DFT results

Q: What does r2SCAN+U give for Fe4OF6 in P42/nmc, no. 137?
A: The V/N is 11.3 Å3/atom.

Task: estimate the r²SCAN result for Ga5IrY3 in P-62m, no. 189.
Answer: unscreened Drude plasma energy 3.11 eV, minimum Drude plasma frequency over polarization directions 2.97 eV, energy of the lowest plasmon mode 14.48 eV, solar absorptance α_s (opaque) 49 %, VLT (10 nm film) 19 % and hyperbolic window width 0.00 eV

Q: What does r2SCAN+rVV10 give for IrPt2Se6 in C2/m, no. 12?
A: The reflectance at 450 nm is 41 %, the reflectance at 550 nm is 41 %, the reflectance at 633 nm is 40 % and the reflectance at 650 nm is 40 %.

Q: What does r²SCAN give for SnZr3 in Pmmn, no. 59?
A: The V/N is 22.4 Å3/atom.
Measurements on SnZr3 (Pm-3n) find a volume of 22.31 Å³/atom (diffraction).

Q: What does r2SCAN+rVV10 give for CuAg2TeSe4 in I-4, no. 82?
A: The DOS at E_F with SOC is 0.54 per eV per atom.

Task: estimate the r2SCAN shifted to the HSE06 gap result for Rb2PbBe2F8 in R-3m.
Answer: n_⊥c (λ = 589 nm) 1.54 and real part of the refractive index for E ∥ c at 589 nm 1.55

Task: estimate the r2SCAN+rVV10 result for CeTlNa2Se4 in P2/m, no. 10.
Answer: calculated band gap 0.00 eV

Q: What does r2SCAN+rVV10 give for VHSe in P21/m, no. 11?
A: The reflectance trough wavelength is 660 nm and the reflectance at the dip minimum is 33 %.